How well do first-principles methods describe CsCl-type LaAg (Pm-3m)?

Volume: calculated: PET-MAD-S 1.6 (machine-learned potential) 27.35 Å³/atom; r2SCAN+D4 27.46 Å³/atom; SCAN 27.29 Å³/atom; DFT-HSE06 28.36 Å³/atom; r2SCAN0 28.16 Å³/atom; BEEF-vdW 28.73 Å³/atom; revTPSS 26.83 Å³/atom; PET-OMat-S (machine-learned potential) 28.19 Å³/atom; PBE0 28.28 Å³/atom; DFT-r2SCAN 27.79 Å³/atom; BLYP 29.88 Å³/atom; DFT-PBEsol 26.42 Å³/atom; PBE+D3 27.33 Å³/atom; DFT (LDA) 25.46 Å³/atom | experiment: 26.58 Å³/atom (diffraction)
Debye temperature: calculated: optB88-vdW 152.9 K; PET-OMat-S (machine-learned potential) 177.5 K; PET-MAD-S 1.6 (machine-learned potential) 118.2 K; revPBE+D3(BJ) 139.4 K; DFT-r2SCAN 162.8 K; DFT-PBEsol 154.6 K; DFT-PBE 145.5 K | experiment: 125 K (cubic, calorimetric)
Bulk modulus: calculated: DFT-PBE 50.59 GPa; revPBE+D3 56.2 GPa; rev-vdW-DF2 55.9 GPa; r2SCAN+rVV10 57.8 GPa; optB88-vdW 53.38 GPa; revPBE+D3(BJ) 55.62 GPa; PBE0 53.6 GPa; r2SCAN+D4 56.7 GPa; vdW-DF3-opt2 56.7 GPa; DFT-HSE06 52.1 GPa; DFT-r2SCAN 55.21 GPa; HSEsol 56.9 GPa; DFT (LDA) 64.8 GPa; DFT-PBEsol 57.36 GPa | experiment: 48.9 GPa (270 K, from measured elastic constants)
C12: calculated: DFT-HSE06 40.9 GPa; PBE0 38.2 GPa; PET-MAD-S 1.6 (machine-learned potential) 49.35 GPa; r2SCAN0 38.8 GPa; BLYP 38.1 GPa; revTPSS 51.9 GPa; DFT-r2SCAN 46.7 GPa; DFT (LDA) 60.7 GPa; SCAN 47.3 GPa; revPBE+D3(BJ) 53.87 GPa; revPBE 40.6 GPa; DFT-PBEsol 53.6 GPa; rVV10 49.1 GPa; DFT-PBE 46.1 GPa | experiment: 43.2 GPa (270 K, elastic constant measurement)
Band gap: calculated: rSCAN 0.00 eV; LDA (VWN) 0.00 eV; BEEF-vdW 0.00 eV; DFT (LDA) 0.00 eV; DFT-HSE06 0.00 eV; PBEsol+U 0.00 eV; r2SCAN+SOC 0.00 eV; DFT-PBE 0.00 eV; DFT-r2SCAN 0.00 eV; PW91 0.00 eV; MS2 0.00 eV; DFT-PBEsol 0.00 eV; WC 0.00 eV; PBEsol+D3(BJ) 0.00 eV | experiment: 0 eV (a metal, no gap)
Lattice constant a: calculated: BLYP 3.91 Å; DFT-PBE 3.831 Å; revPBE 3.868 Å; vdW-DF2 3.942 Å; PBE0 3.839 Å; DFT-HSE06 3.84 Å; r2SCAN0 3.833 Å; DFT-PBEsol 3.752 Å; AM05 3.762 Å; LAK 3.927 Å; r2SCAN+rVV10 3.791 Å; DFT (LDA) 3.706 Å; DFT-r2SCAN 3.816 Å; SCAN 3.799 Å | experiment: 3.78 Å (CsCl type, 298 K); 3.79 Å (CsCl type); 3.814 Å (CsCl type, polycrystal, 298 K, X-ray diffraction); 3.815 Å (295 K)
C44: calculated: r2SCAN+D3 24 GPa; revPBE+D3(BJ) 27.88 GPa; DFT (LDA) 24.4 GPa; AM05 23.6 GPa; optB88-vdW 22.5 GPa; RPBE 20.6 GPa; r2SCAN0 24.3 GPa; DFT-PBE 21.8 GPa; optB86b-vdW 23.9 GPa; r2SCAN+D4 23.1 GPa; DFT-HSE06 24.5 GPa; DFT-r2SCAN 22.2 GPa; DFT-PBEsol 23.9 GPa; vdW-DF2 17.4 GPa | experiment: 20.9 GPa (270 K, elastic constant measurement)
C11: calculated: optB86b-vdW 67.5 GPa; MS2 66.6 GPa; BEEF-vdW 57.8 GPa; DFT-r2SCAN 72.8 GPa; HSEsol 79.4 GPa; DFT-PBE 59.48 GPa; revPBE+D3 63.7 GPa; DFT-PBEsol 66.56 GPa; rev-vdW-DF2 67.1 GPa; r2SCANh 81.2 GPa; BLYP 60.9 GPa; DFT-HSE06 74.5 GPa; PBE0 84.5 GPa; DFT (LDA) 73 GPa | experiment: 60.3 GPa (270 K, elastic constant measurement)